{"formula": "cubic SrTiO3", "sg": "Pm-3m", "xc": "GW (G0W0@PBE)", "computed minimum direct energy gap [eV]": 3.834, "experiment": "smallest direct gap 3.77 eV (cubic perovskite, single crystal, 300 K, spectroscopic ellipsometry)"}